DFT results

r²SCAN+rVV10 gives Mg3O2(OH)2 (P-3m1) an E_f of -2.4 eV atom⁻¹.
r²SCAN+rVV10 predicts that K2NaSbSe4 (I-42m) has an E_f of -1.0 eV atom⁻¹.
r²SCAN+rVV10 gives ordered Na0.5Li1.5ZnCl4 (P21/m) an E_f of -1.8 eV atom⁻¹.
DFT (r2SCAN) predicts that HfGa (Cmcm) has an E_f of -0.6 eV atom⁻¹.
r²SCAN+rVV10 predicts that K4CdBi2 (R-3m) has an E_f of -0.5 eV atom⁻¹.
DFT (r2SCAN) predicts that CsCu3O2 (P-3m1) has an E_f of -0.8 eV atom⁻¹.
r²SCAN+rVV10 predicts that Cs2NbBr6 (Fm-3m) has an E_f of -1.6 eV atom⁻¹.
DFT (r2SCAN) predicts that TbRh2In (Fm-3m) has an E_f of -0.8 eV atom⁻¹.
DFT (r2SCAN) gives BaThPd2P2 (P63/mmc) an E_f of -1.3 eV atom⁻¹.
r²SCAN+rVV10 gives PbFCl-type CaHCl (P4/nmm) an E_f of -1.8 eV atom⁻¹. When it is measured, the formation enthalpy is -504.2 kJ/mol, or -1.742 eV per atom (at 298 K).
DFT (r2SCAN) predicts that BaLaIn2 (Imm2) has an E_f of -0.6 eV atom⁻¹.
r²SCAN+rVV10 gives K2Ba2Pt (P3m1) an E_f of -0.3 eV atom⁻¹.
r²SCAN+rVV10 predicts that (NH4)3Si4H8Cl3 (P2) has an E_f of -0.4 eV atom⁻¹.
DFT-PBE gives ThRuBi (F-43m) an E_f of -0.4 eV atom⁻¹.
r²SCAN+rVV10 predicts that Ba3Au2Bi2 (R3m) has an E_f of -0.9 eV atom⁻¹.
DFT (r2SCAN) gives BaTlGa (P63mc) an E_f of -0.5 eV atom⁻¹.
optB86b-vdW predicts that Cu2SnBr6 (R-3) has an E_f of -0.5 eV atom⁻¹.
DFT-PBE predicts that ScZnGe (Pnma) has an E_f of -0.6 eV atom⁻¹.
DFT (r2SCAN) gives ordered BaHf0.75Ti0.25O3 (Im-3m) an E_f of -3.6 eV atom⁻¹.
DFT (r2SCAN) predicts that MoRh2Al2Ge3 (P-1) has an E_f of -0.4 eV atom⁻¹.
DFT (r2SCAN) gives LaAgNb4O12 (P2/c) an E_f of -2.8 eV atom⁻¹.
DFT (r2SCAN) predicts that PrTbO2Te (P4/mmm) has an E_f of -3.2 eV atom⁻¹.
r²SCAN+rVV10 predicts that BaPb4S5 (R-3m) has an E_f of -1.0 eV atom⁻¹.
r²SCAN+rVV10 gives Rb2SnO3 (Cmcm) an E_f of -1.8 eV atom⁻¹.